{"compound": "Eu3Co3Ga", "space_group": "Cmcm", "method": "PBE+U", "magnetization M [μ_B/atom]": 2.74}
{"compound": "HfCrN2", "space_group": "P3m1", "method": "DFT-r2SCAN", "remark": "not the ground state", "density of electronic states g(E) within roughly 0.2 eV on either side of the Fermi level [states/eV per atom]": 0.513, "mean magnitude of the group velocity on the Fermi surface [10⁵ m/s]": 3.798, "spin polarisation in the vicinity of the Fermi level [%]": 22.94, "maximum local spin moment [μ_B]": 2.803}
{"compound": "V5B2Si T2 phase", "system": "under uniaxial strain of -2% in the [110] direction", "method": "PET-OMAD-S (machine-learned potential)", "cell volume per atom [Å3/atom]": 10.8, "experimental value": "unstrained V5B2Si (I4/mcm): volume 11.38 Å³/atom (diffraction)"}
{"compound": "PrNiIn4", "space_group": "Cmcm", "method": "DFT-PBE", "a-axis length [angstrom]": 4.496, "lattice parameter b [angstrom]": 16.94, "lattice parameter c [angstrom]": 7.290}
{"compound": "SrSnO3 (strontium stannate)", "space_group": "P4/mbm", "method": "vdW-DF-cx", "ΔEf [eV per atom]": -2.50}
{"compound": "Sr2Ca2As2O", "space_group": "Imm2", "method": "HSE06@PBE", "computed min. direct gap [eV]": 2.024}
{"compound": "ZrSiC2", "space_group": "P63mc", "system": "-0.75% uniaxial strain along [0001]", "method": "DFT-r2SCAN", "effective mass of electrons [m₀]": 0.51}
{"compound": "hcp iridium", "space_group": "P63/mmc", "system": "pressure: 15 GPa", "method": "DFT-PBEsol", "lowest zone-center optical phonon frequency (negative if imaginary) [cm^-1]": 140.5}
{"compound": "Cs5LiSe3", "space_group": "P-62m", "system": "at 2 GPa", "method": "HSE06@PBE", "computed band gap [eV]": 2.18}
{"compound": "D022 TaAl3", "space_group": "I4/mmm", "method": "DFT-PBEsol", "a-axis length [angstrom]": 3.829, "lattice parameter c [angstrom]": 8.503, "density [g/cm³]": 6.978, "mean nearest-neighbour distance [angstrom]": 2.707, "experimental value": "a = 5.433 Å (D0_22, enlarged cell, a is sqrt2 times conventional), density 7.02 g/cm³ (given as specific gravity)"}
{"compound": "TiTa2NbC4", "space_group": "P2/m", "system": "+1.5% biaxial strain in the (001) plane, other dimensions held", "method": "DFT-PBE", "density of electronic states g(E) within roughly 0.2 eV on either side of the Fermi level [states/eV per atom]": 0.355}
{"compound": "perovskite-type RbNbO3", "space_group": "Amm2", "system": "+2.4% uniaxial strain along [001], other dimensions held", "method": "DFT-PBEsol", "lowest zone-center optical phonon frequency (negative if imaginary) [cm^-1]": 88.51, "mean electronic dielectric constant ε∞": 5.133, "directionally averaged long-wavelength refractive index": 2.266}
{"compound": "SnS (tin(II) sulfide)", "system": "free-standing 2D crystal, in-plane εxx = εyy = +1.5%", "method": "DFT (LDA)", "valence band maximum below the vacuum level [eV]": 4.72}
{"compound": "ramsdellite manganese dioxide", "space_group": "Pnma", "system": "(001) in-plane biaxial strain of +3%", "method": "DFT-PBE", "remark": "doubtful", "effective mass of electrons [m₀]": 1.87}
{"compound": "LiFe6Ga4", "space_group": "R-3m", "method": "DFT-PBE", "computed band gap [eV]": 0.00}
{"compound": "TaW2", "space_group": "Fmmm", "system": "(001) in-plane biaxial strain of -1.2%", "method": "DFT-PBE", "density of electronic states g(E) within roughly 0.2 eV on either side of the Fermi level [states/eV per atom]": 0.448, "mean magnitude of the group velocity on the Fermi surface [10⁵ m/s]": 7.635, "energy relative to the unstrained structure [meV atom⁻¹]": 6.316, "half-trace of the in-plane stress tensor (compression negative) [GPa]": -5.253}
{"compound": "Pb3GeSn2", "space_group": "Imm2", "method": "DFT-PBE", "density of electronic states g(E) within roughly 0.2 eV on either side of the Fermi level [states/eV per atom]": 0.192}
{"compound": "SnGeSe4", "system": "sheet", "method": "DFT-PBEsol", "ΔEf [eV per atom]": -0.22}
{"compound": "GeZr4O10", "space_group": "I4/mmm", "method": "DFT-PBEsol", "density [g/cm³]": 6.261, "mean nearest-neighbour distance [angstrom]": 2.168, "a-axis length [angstrom]": 3.551, "lattice parameter c [angstrom]": 25.13, "average Ge-site bond length (8 nearest neighbors) [angstrom]": 2.139}
{"compound": "Ga3AlO6", "space_group": "R3", "system": "biaxially strained by +1.6% in the (0001) plane, cell otherwise fixed", "method": "DFT-r2SCAN", "mean nearest-neighbour distance [angstrom]": 1.925, "shortest Ga–neighbor distance in the first coordination shell [angstrom]": 1.938, "maximum distance from Ga to its first-shell neighbors [angstrom]": 2.112}
{"compound": "MgCdSSe", "space_group": "Pmm2", "system": "-1% biaxial strain in the (001) plane", "method": "DFT-PBEsol", "static dielectric constant ε0": 8.4}
{"compound": "Si3N2P2", "space_group": "Pm", "method": "MACE-MPA-0 (machine-learned potential)", "remark": "without LO-TO splitting", "ω_max(Γ) [cm^-1]": 577}
{"compound": "LaFeTlO4", "space_group": "Cmme", "method": "PBE+U", "cell volume per atom [Å3/atom]": 14.2}
{"compound": "Al4Te2SeS", "space_group": "P3m1", "method": "PBE+D3(BJ)", "ΔEf [eV per atom]": -0.48}
{"compound": "PtTl4", "space_group": "Im-3m", "system": "pressure: 4 GPa", "method": "DFT (LDA)", "cell volume per atom [Å3/atom]": 25.1}
{"compound": "LiSi2N3", "space_group": "Cmc21", "method": "GLLB-SC", "computed band gap [eV]": 8.11, "experimental value": "optical gap 6.4 eV (the energy of exciton creation, at an unstated temperature, by diffuse reflectance)"}
{"compound": "PtAgCu2", "space_group": "R-3m", "system": "-0.8% uniaxial strain along [0001]", "method": "DFT-PBE", "remark": "doubtful", "energy relative to the unstrained structure [meV atom⁻¹]": 0.549}
{"compound": "HfWTa2Si4", "space_group": "Pm", "method": "DFT-PBEsol", "ΔEf [eV per atom]": -0.46}
{"compound": "PtS2 (platinum(IV) sulfide)", "system": "free-standing 2D crystal, in-plane εxx = εyy = +2.4%", "method": "HSE06@PBE", "computed band gap [eV]": 2.37}
{"compound": "VN (vanadium mononitride)", "space_group": "P63/mmc", "system": "(0001) in-plane biaxial strain of +0.5%", "method": "DFT-PBE", "density of electronic states g(E) within roughly 0.2 eV on either side of the Fermi level [states/eV per atom]": 0.403, "mean magnitude of the group velocity on the Fermi surface [10⁵ m/s]": 2.746, "energy relative to the unstrained structure [meV atom⁻¹]": 1.144, "half-trace of the in-plane stress tensor (compression negative) [GPa]": 3.472}
{"compound": "wolframite-type scandium tantalate", "system": "under uniaxial strain of -1.5% in the [100] direction", "method": "DFT-PBE", "computed band gap [eV]": 4.07}
{"compound": "Hf2TiSnS8", "system": "free-standing 2D crystal, in-plane εxx = εyy = +3.2%", "method": "SevenNet-0 (machine-learned potential)", "energy relative to the unstrained structure [meV atom⁻¹]": 16.88, "mean normal membrane stress (tension positive) [N/m]": 2.119}